Simulation summary

SevenNet-l3i5+D3(BJ) (machine-learned potential) predicts that C12H8N4O2 (space group C2/m) has a formation energy of -0.06 eV per atom.
r²SCAN predicts that Fe10SnPb (space group C2/m) has an a of 8.441 angstrom, a b-axis lattice constant of 8.516 angstrom, a c-axis lattice parameter of 4.969 angstrom, a D_calc of 9.085 g/cm3, a mean nearest-neighbor separation of 2.522 angstrom and a lattice angle β of the conventional cell of 115.2 deg.
vdW-DF3-opt2 gives Ag2 Cu1 S3 Se1 V1 (space group Cm, No. 8) a harmonic mean of the directional hole effective masses of 0.806 mₑ.
BEEF-vdW predicts that Co2 Fe5 Ni1 Pt2 (space group P4mm, No. 99) has a magnetization M of 1.85 μB/atom.
PET-OMat-S (machine-learned potential) gives RuMn3Ag2 (space group Pm) (remark: doubtful; without LO-TO splitting) an ω_max(Γ) of 214 cm⁻¹.
r²SCANh gives O7 S1 Sn4 (space group R3, No. 146) (applied [0001]–[1-100] shear of +4.5%) a calculated Eg of 1.46 eV.
PBEsol predicts that Ga1 Sb1 Se1 Te2 (space group C2, No. 5) has a formation energy of -0.12 eV per atom.
HSE06 gives B1 Te1 (space group Fmm2, No. 42) (applied [010]–[100] shear of +1.12%) a calculated minimum direct band gap of 3.173 eV.
PBEsol predicts that Ag3 Pt2 (space group I4/mmm, No. 139) (lattice fixed to that of Pt2Pd3) has a mean nearest-neighbor separation of 2.743 angstrom and an average of the 12 shortest interatomic distances from the Ag site of 2.751 angstrom.
r²SCAN gives Mg2 O8 Ru3 (space group C2/m, No. 12) (remark: doubtful: two programs disagree under PBEsol) a c-axis lattice parameter of 5.075 angstrom.
LDA predicts that C4H8N10O8 (space group P-1) (at 1.5 GPa) has a volume per atom of 8.3 A^3/atom. In experiments on C4H8N10O8 (P-1) at ambient pressure, the volume is 9.79 Å³/atom (296 K, diffraction).
r²SCAN+D3(BJ) predicts that C12H16Cl2AuN4O2 (space group P-1, No. 2) (pressure: 2 GPa) has a distance from Cl to its farthest first-shell neighbor of 2.601 angstrom and a relative volume variation of -10.14 %.
r²SCAN predicts that Al1 Pt6 Y2 (space group C2/m, No. 12) (+0.75% biaxial strain parallel to (001)) has a D(E) averaged from about 0.2 eV below to about 0.2 eV above EF of 0.413 states/eV per atom, an E_strain of 1.845 meV per atom and a direction-averaged in-plane stress σip (positive for tension) of 2.110 GPa.
PBEsol gives Co4 Nb3 Ru5 (space group Pmmm, No. 47) a formation energy of -0.15 eV per atom.
PBEsol gives Li3 Ni7 (space group C2/m, No. 12) a volume per atom of 10.5 A^3/atom.
WC predicts that Zr5Si4 (space group R-3m) (+0.75% biaxial strain in the (0001) plane) has a calculated Eg of 0.00 eV.
PET-OMat-S (machine-learned potential) gives Co1 Fe3 Ni2 Pt2 (space group Pmmm, No. 47) a volume per atom of 12.5 A^3/atom.
rVV10 gives C14H10N4O4 (space group P-1) (at 1 GPa) an a of 3.541 angstrom, a b-axis lattice constant of 7.450 angstrom, a c-axis lattice parameter of 11.93 angstrom, a D_calc of 1.621 g/cm3 and a mean nearest-neighbor separation of 1.149 angstrom. When C14H10N4O4 (P-1) is measured, a = 3.684, b = 7.582, c = 12.451 Å (single crystal, 298 K, single-crystal X-ray diffraction, on the paper's own axes).
r²SCAN predicts that Ce1 Cl6 Cs2 (space group Fm-3m, No. 225) has a lowest q = 0 optical phonon frequency ν_opt (minus sign if imaginary) of 34.03 cm⁻¹.
r²SCAN+SOC predicts that Ti3Ge (space group Pm-3n) has a D(E) averaged from about 0.2 eV below to about 0.2 eV above EF of 1.433 states/eV per atom.
EAM (force field) gives Ta5Ag3 (space group C2/m) (+1.6% biaxial strain in the (010) plane) a volume per atom of 18.5 A^3/atom.
HSE06 predicts that Li2 Sn1 Te3 (space group Imm2, No. 44) has a calculated Eg of 1.15 eV.
OFR2 predicts that Al3 Cu3 Mo1 Nb1 (space group Pmm2, No. 25) (-1.2% uniaxial deformation along [001]) has a D(E) averaged from about 0.2 eV below to about 0.2 eV above EF of 0.570 states/eV per atom.
r²SCAN gives Sr4Zn2N2AsP (space group Pm) a volume per atom of 22.2 A^3/atom.